MACE-MPA-0 (machine-learned potential) gives AuCo3Ca2 (R-3m, rhombohedral) a softest optical mode frequency at q = 0 (negative if unstable) of 55.56 cm-1.
HSE06 gives La2HfN (Immm) a softest optical mode frequency at q = 0 (negative if unstable) of 101.1 cm-1.
PBEsol predicts that Al5N2P2Sb (R3m, rhombohedral) (+1.5% uniaxial strain parallel to [11-20]) has a softest optical mode frequency at q = 0 (negative if unstable) of 41.93 cm-1.
PBEsol0+SOC predicts that Cd2Pb2SeTe3 (R3m) has a calculated electronic band gap of 1.51 eV.
PBEsol gives AgSbF4 (P4/mmm) (remark: without LO-TO splitting) a highest optical phonon frequency at Γ of 366 cm-1.
LDA gives K3TaO8 (I-42m) (on the lattice of Rb3TaO8) a calculated electronic band gap of 3.26 eV.
PET-OMat-S (machine-learned potential) predicts that ZnLiCsF6 (P312, trigonal) (under +4.5% shear between [11-20] and [1-100]) (remark: without LO-TO splitting) has a highest optical phonon frequency at Γ of 443 cm-1.
HSE06 predicts that MoZrSeTe3 (P3m1, trigonal) (remark: doubtful: it includes the strain energy of another functional's geometry) has an E_f of -0.71 eV/atom.
HSEsol predicts that CuAu (C2/m, monoclinic) has an electronic density of states near the Fermi level (within about 0.4 eV) of 0.215 states/eV per atom.
r²SCAN predicts that m-HfO2 (under +3.38% shear between [001] and [010]) has a softest optical mode frequency at q = 0 (negative if unstable) of 109.2 cm-1, a mean clamped-ion dielectric constant of 4.539 and a directionally averaged long-wavelength refractive index of 2.131. Experimentally, HfO2 (monoclinic, P21/c) has a refractive index of 1.88 (film, at 630 nm, sputtered 120 min, 410 nm thick, spectrophotometry). Experimentally, unstrained HfO2 (phase not stated) has an electronic permittivity of 4 (refractive index squared).
r²SCAN gives Cs3Au2I (P4/mmm) a hole eff. mass (directional harmonic avg.) of 0.410 mₑ.
TM gives Au2YMg (Fm-3m, cubic) an electronic density of states near the Fermi level (within about 0.2 eV) of 0.536 states/eV per atom and an avg. Fermi velocity vF of 7.170 10⁵ m/s.
PET-MAD-S 1.6 (machine-learned potential) predicts that Hf2AlSi2 (Immm) (+1.6% biaxial strain in the (010) plane, other dimensions held) has an E_strained − E_unstrained of 8.306 meV atom⁻¹ and a ⟨σ∥⟩ (tension positive) of 4.907 GPa.
PBEsol predicts that WTa2SiC4 (P3m1, trigonal) (remark: without LO-TO splitting) has a highest optical phonon frequency at Γ of 727 cm-1.
r2SCAN+SOC gives NbAgIn2 (P4/mmm) a volume per atom of 19.3 Å³ per atom.
GFN1-xTB (tight binding) predicts that TaSi4C5 (P3m1, trigonal) (remark: doubtful: the cell is unstable against strain in DFT) has a GH of 97.39 GPa, a VRH-averaged elastic modulus E of 248.4 GPa, a C11 of 341.6 GPa, a C12 of 120.0 GPa, a C13 of 88.49 GPa and a C33 of 381.5 GPa.
HSE06 gives HgPd5 (Cmmm, orthorhombic) (using the Pd5Zn cell parameters) an electronic density of states near the Fermi level (within about 0.2 eV) of 0.633 states/eV per atom.
TPSS gives GaZr2Sb3 (P-4m2, tetragonal) an electronic density of states near the Fermi level (within about 0.2 eV) of 0.369 states/eV per atom.
MACE-MPA-0+D3(BJ) (machine-learned potential) gives BiSb3S4Te2 (Cm, monoclinic) a softest optical mode frequency at q = 0 (negative if unstable) of 47.33 cm-1.
PET-OMAD-S (machine-learned potential) predicts that Al4Ni3Y (Im-3m, cubic) has a volume per atom of 14.8 Å³ per atom.
MEAM (force field) gives Si2C3 (I-4m2) (at 2.5 GPa) a volume per atom of 9.0 Å³ per atom.
SevenNet-l3i5 (machine-learned potential) predicts that 15R-SiC (R3m, rhombohedral) (+1.6% uniaxial strain parallel to [11-20]) has a volume per atom of 10.6 Å³ per atom. When unstrained SiC (P3m1) is measured, the volume is 10.35 Å³/atom (diffraction).
MACE-MPA-0 (machine-learned potential) predicts that AuK2Rb2ICl2 (P2/m, monoclinic) has a compression modulus of 14 GPa.
HSE06 gives PdRh3 (P-6m2) an electronic density of states near the Fermi level (within about 0.2 eV) of 1.308 states/eV per atom and an avg. Fermi velocity vF of 3.886 10⁵ m/s.
r²SCAN predicts that Pb3HgSe3Te (R3m, rhombohedral) (4 GPa) has a calculated lowest direct band-gap energy E_dir of 0.404 eV.
r2SCAN+D3(BJ) gives InAl5As3P3 (P3m1) (-3% biaxial strain in the (0001) plane) a volume per atom of 21.3 Å³ per atom.
AM05 predicts that Ag2KSb (Fm-3m, cubic) has a softest optical mode frequency at q = 0 (negative if unstable) of 45.27 cm-1.
PBEsol gives TaMnFeSn (F-43m) a softest optical mode frequency at q = 0 (negative if unstable) of 160.7 cm-1.
HSE06 gives Rb2AuCl (Cmcm) (-1.2% uniaxial strain along [010]) a volume per atom of 37.8 Å³ per atom.
LDA predicts that Mo3WS6Te2 (P3m1, trigonal) ((0001) in-plane biaxial strain of -1.2%) has a calculated electronic band gap of 0.35 eV.
MEAM (force field) gives MnCo (Pm-3m) (+3.6% biaxial strain in the (110) plane, other dimensions held) an E_strained − E_unstrained of 32.86 meV atom⁻¹ and a ⟨σ∥⟩ (tension positive) of 11.70 GPa.
r²SCAN gives Al2CuCo3 (P4mm, tetragonal) ((001) in-plane biaxial strain of -3%) a net magnetization of 0.50 Bohr magnetons per atom.